As measured, NiFe (alloy, Fm-3m) at ambient pressure has a saturation moment per atom of 1.64 μB (magnetic induction). At the revPBE level, cubic NiFe intermetallic (space group Pm-3m, cubic) (under 2.5 GPa) shows a net moment of 1.8 μB/atom. At the HSE06@PBE level, tetragonal hafnium zirconium tin sulfide HfZr2SnS8 (space group I-4, tetragonal) (under 1 GPa) shows a theoretical band gap of 1.9 eV. At the DFT-PBEsol level, cubic MoAg6 intermetallic (space group Fm-3m, cubic) (-1.5% [111] uniaxial strain) shows a density of states within about 0.2 eV of the Fermi level of 0.500 states/eV per atom, a spin polarisation near the Fermi level of -5.43 %, a largest spin moment on one atom of 2.310 μB, an energy relative to the unstrained cell of 1.013 meV/atom and a uniaxial stress, positive in tension of -1.302 GPa. At the PBE+D3(BJ) level, GeS2 (space group P42/nmc) (-3% biaxial strain in the (001) plane) shows an energy relative to the unstrained cell of 17.43 meV/atom and a mean in-plane stress, positive in tension of -4.398 GPa. According to DFT-PBEsol, rhombohedral calcium lead fluoride CaPbF4 (space group R-3m, rhombohedral) has an energy of formation of -3.1 eV/atom. At the rVV10 level, α-GeSe (space group Pnma) (+2% biaxial strain in the (100) plane, other dimensions held) shows an energy relative to the unstrained cell of 5.388 meV/atom and a mean in-plane stress, positive in tension of 1.624 GPa. At the DFT-PBEsol level, orthorhombic LaTiNO2 (space group I212121, orthorhombic) shows a mean electron mass of 1.09 m_e. At the PW91 level, orthorhombic calcium manganate (remark: not the ground state; doubtful: it includes the strain energy of another functional's geometry) shows an energy relative to the P63/mmc structure of -76.03 meV/atom. At the DFT-PBE level, trigonal Cd3Be3SSe5 (space group P3m1, trigonal) ((0001) plane strained biaxially by -4.5%, remaining dimensions unchanged) shows a mean electron mass of 0.15 m_e. At the DFT-PBE level, hexagonal Ta9Re4Co intermetallic (space group P63/mmc, hexagonal) shows a lattice constant a of 8.162 Å and a lattice constant c of 8.399 Å. According to RPBE, triclinic calcium hafnium nitride Ca4HfN4 (space group P-1, triclinic) has a theoretical band gap of 1.3 eV. At the DFT-r2SCAN level, hexagonal SrMg3 intermetallic (space group P63/mmc, hexagonal) (biaxial ε_∥ = +1.5%, (0001) plane) shows a strain normal to the (0001) plane of -0.817 %. When CoTe (P63/mmc) is measured, the formation enthalpy is -37.6 kJ/mol (NiAs type, 298 K). At the DFT-PBE level, hexagonal cobalt monotelluride (space group P63/mmc, hexagonal) (remark: doubtful) shows an energy of formation of 0.0 eV/atom. According to vdW-DF-cx, Sn3SiO8 (space group R-3) (+3% uniaxial strain along [11-20]) has a volume of 11 Å³/atom. At the DFT-PBEsol level, CoAl6 (space group I4/mmm) shows a theoretical band gap of 0.0 eV. According to MACE-MPA-0 (machine-learned potential), tetragonal Cs2SnBr4Cl2 (space group I4/mmm, tetragonal) has a lowest optical phonon at the zone centre (negative if imaginary) of 27.16 cm⁻¹. According to DFT-PBE, monoclinic LiGeTaO5 (space group C2/c, monoclinic) (+1.2% [010] uniaxial strain) (remark: doubtful) has a hole mass (harmonic mean over directions) of 3.443 m_e. According to PET-OMAD-S (machine-learned potential), tetragonal HfNbCN (space group P4/mmm, tetragonal) (in the TiNbCN lattice) has a bulk modulus of 400 GPa. According to HSE06@PBE, tetragonal magnesium zinc selenide MgZnSe2 (space group P-4m2, tetragonal) ((100) plane strained biaxially by +1%, remaining dimensions unchanged) has a theoretical smallest direct gap of 2.532 eV. In the lab, Sr2CaWO6 (P21/c) at ambient pressure shows a volume of 13.84 Å³/atom (293 K, diffraction). At the vdW-DF-cx level, cubic double perovskite Sr2CaWO6 (under 2 GPa) shows a volume of 14 Å³/atom. At the DFT-PBEsol level, tetragonal aluminium tantalate (space group P-4m2, tetragonal) shows an energy of formation of -2.8 eV/atom. In the lab, unstrained SrMnO3 (cubic, Pm-3m) shows an ordered moment of 2.6 μB (for Mn, 77 K). At the DFT-HSE06 level, hexagonal strontium manganese trioxide (space group P63/mmc, hexagonal) (in the BaMnO3 lattice) shows a largest spin moment on one atom of 3.000 μB. At the DFT-PBEsol level, rhombohedral magnesium zinc oxide MgZnO2 (space group R-3m, rhombohedral) (-2% [0001] uniaxial strain) shows a volume of 9 Å³/atom. At the DFT-PBEsol level, NbVN2 (space group Pmm2) (+0.75% biaxial strain in the (001) plane) shows a density of states within about 0.2 eV of the Fermi level of 0.132 states/eV per atom, an energy relative to the unstrained cell of 2.506 meV/atom and a mean in-plane stress, positive in tension of 5.571 GPa.